Calculated properties

* V2Al5Zn (Cmmm): DFT-r2SCAN bulk modulus K 132 GPa
* ordered Sr0.25Ca0.75Te (Cmmm): DFT-r2SCAN highest Γ-point phonon frequency of the simulation cell 209.7 cm-1
* Ga2InNAs2 (Cm): PET-OMat-S (machine-learned potential) cell volume per atom 20.6 A^3/atom
* Ni2Al2Ge (P-3m1): MACE-MPA-0 (machine-learned potential) elastic stiffness coefficient c44 80.79 GPa, isotropic Poisson ratio (VRH) 0.276, aggregate compressional wave velocity V_P 6.407 km/s, transverse elastic wave velocity in the polycrystal 3.566 km/s, Debye temperature Θ_D from the average sound velocity 492.9 K
* TaFePtPd (I-4m2), +2% biaxial strain in the (001) plane, other dimensions held: DFT-r2SCAN frequency of the lowest Γ-point optical mode (negative values denote imaginary frequencies) 101.0 cm-1
* BaCuSb (P-6m2): DFT-r2SCAN bulk modulus K 49 GPa
* zinc blende ZnS: r2SCAN+D4 (remark: without LO-TO splitting) highest phonon wavenumber at q = 0 (without LO–TO splitting) 279 cm-1; vs observed: highest zone-centre phonon 277.5 cm⁻¹ (16 K, Raman scattering)
* LaTi2Zn (P4/mmm), fixed LaSc2Zn cell: DFT-HSE06 mean Fermi velocity ⟨v_F⟩ 2.126 10⁵ m/s
* NaAuS (Cmcm): DFT-PBEsol transverse elastic wave velocity in the polycrystal 1.146 km/s, Debye temperature Θ_D from the average sound velocity 135.1 K
* CrPt2 (Immm): DFT-r2SCAN (remark: not the ground state; doubtful; without LO-TO splitting) highest phonon wavenumber at q = 0 (without LO–TO splitting) 204 cm-1
* Pt2CuIn (Pmmm): SCAN+rVV10 formation energy from the elements -0.40 eV per atom
* cubic LaFeO3 (Pm-3m): DFT-r2SCAN frequency of the lowest Γ-point optical mode (negative values denote imaginary frequencies) 76.37 cm-1
* TiW6 (R-3m): EAM (force field) Hill shear modulus 135.8 GPa, Young's modulus (Voigt–Reuss–Hill average) 347.2 GPa, elastic stiffness coefficient c11 452.4 GPa, elastic stiffness coefficient c12 174.4 GPa, elastic stiffness coefficient c13 161.2 GPa, elastic stiffness coefficient c33 449.8 GPa
* TaNiSi (F-43m), under biaxial strain of +2% in the (001) plane: TM electronic DOS in a window of about ±0.2 eV centered on the Fermi energy 0.714 states/eV per atom, mean Fermi velocity ⟨v_F⟩ 3.845 10⁵ m/s, strain energy per atom 10.54 meV atom⁻¹, average in-plane stress (σ_xx + σ_yy)/2 (tensile > 0) 5.971 GPa
* Hf2VW (Fm-3m): DFT-HSE06 formation energy from the elements 0.01 eV per atom
* TaVTi4Ga2 (I4/mmm), fixed TaVMn4Ga2 cell: MACE-MPA-0 (machine-learned potential) (remark: without LO-TO splitting) highest phonon wavenumber at q = 0 (without LO–TO splitting) 368 cm-1
* Cu3As2O8 (P-1): DFT-HSE06 (remark: not the ground state) theoretical band gap E_g 3.34 eV
* CsLiSe (P4_2/mmc): PET-OMat-S (machine-learned potential) cell volume per atom 39.5 A^3/atom
* MgZn3Se2Te2 (P3m1): DFT-PBEsol elastic stiffness coefficient c13 31.17 GPa, elastic stiffness coefficient c33 101.1 GPa, elastic stiffness coefficient c44 15.87 GPa, isotropic Poisson ratio (VRH) 0.323, aggregate compressional wave velocity V_P 3.934 km/s, transverse elastic wave velocity in the polycrystal 2.011 km/s
* NbO2 (P42/mnm), on the lattice of TiO2: DFT-r2SCAN average nearest-neighbor distance 1.921 Å, average Nb-site bond length (6 nearest neighbors) 1.965 Å
* CdGa4Sb4Se (R3m): BEEF-vdW cell volume per atom 30.6 A^3/atom
* In2Ga2AlP5 (R3m): PET-MAD-S 1.6 (machine-learned potential) frequency of the lowest Γ-point optical mode (negative values denote imaginary frequencies) 42.69 cm-1
* CdPd5As (P4/mmm): optB86b-vdW cell volume per atom 16.2 A^3/atom
* CsMgP (P4/nmm): PET-OMat-S+D3(BJ) (machine-learned potential) Tr(κ_L)/3 at 300 K 3.379 W/mK, 300 K lattice thermal conductivity (LTC) transverse to the c axis 4.383 W/mK, lattice thermal conductivity parallel to c (300 K) 1.371 W/mK, directionally averaged lattice thermal conductivity at 300 K without isotope scattering 3.413 W/mK
* ceria (CeO2) (Fm-3m), -4.5% biaxial strain in the (110) plane: DFT-PBEsol strain energy per atom 53.65 meV atom⁻¹, average in-plane stress (σ_xx + σ_yy)/2 (tensile > 0) -15.14 GPa
* Hg3PbSe4 (P-43m): DFT (LDA) formation energy from the elements -0.17 eV per atom
* NbOClBr2 (C2): SevenNet-l3i5+D3(BJ) (machine-learned potential) formation energy from the elements -1.57 eV per atom
* InSbS3 (Cmc2_1): rVV10 (remark: without LO-TO splitting) highest phonon wavenumber at q = 0 (without LO–TO splitting) 294 cm-1
* Ag2ZnCl4 (I-42m): GFN1-xTB (tight binding) cell volume per atom 28.7 A^3/atom
* La2Pt2Zn (C2/m): optPBE-vdW electronic DOS in a window of about ±0.4 eV centered on the Fermi energy 0.755 states/eV per atom
* K6O2S (P-31m), external pressure of 1.5 GPa: PBEsol0 theoretical band gap E_g 2.86 eV
* CuGa2AsS2 (I-4m2), [100] axis strained uniaxially by +2%: HISS theoretical band gap E_g 1.57 eV